{"compound": "MnSe2O5", "space_group": "C2/c", "system": "(001) surface, 5.1 Å film", "method": "r2SCAN meta-GGA", "surface energy [J/m2]": 0.25}
{"compound": "rhombohedral Y8C3NSe4", "space_group": "No. 166", "system": "Cl at the Se position (Cl_Se) (site 1 of 2), 1 in 8", "method": "DFT (PBEsol)", "density of states within about 0.4 eV of the Fermi level [states/eV per atom]": 0.210}
{"compound": "hexagonal HfCrP", "space_group": "No. 189", "system": "(10-10) surface plane, 11.4 Å film", "method": "DFT (PBEsol)", "surface energy [J/m2]": 2.64}
{"compound": "cubic Hf3N4", "space_group": "I-43d", "system": "Zn substituting for Hf, 4.17% Zn", "method": "HSE06 hybrid DFT", "computed widest gap near the Fermi level [eV]": 2.016, "computed gap between filled and empty levels [eV]": 0.000, "lab value": "undoped Hf3N4 (I-43d): band gap = 2.05 eV (soft X-ray absorption and emission spectroscopy)"}
{"compound": "rhombohedral CsBiSTe", "space_group": "No. 160", "system": "(11-20) surface plane, 10.9 Å film", "method": "sX-LDA", "ionization energy [eV]": 4.34}
{"compound": "hexagonal BaCdOSe", "space_group": "No. 186", "system": "neutral O-site vacancy (V_O), 32-atom cell", "method": "mTASK", "computed widest gap near the Fermi level [eV]": 2.002, "computed gap between filled and empty levels [eV]": 2.002}
{"compound": "PtPd14Bi", "space_group": "Amm2", "system": "neutral Pt-on-Pd antisite (site 2 of 7), 32-atom cell, from the pure elements", "method": "r2SCAN+SOC", "remark": "doubtful: it includes the strain energy of another functional's geometry", "defect formation energy [eV]": -0.06}
{"compound": "NiAg2Al5", "space_group": "R3m", "system": "(11-20) surface, 7.1 Å film", "method": "HSE06 hybrid DFT", "computed band gap [eV]": 0.00}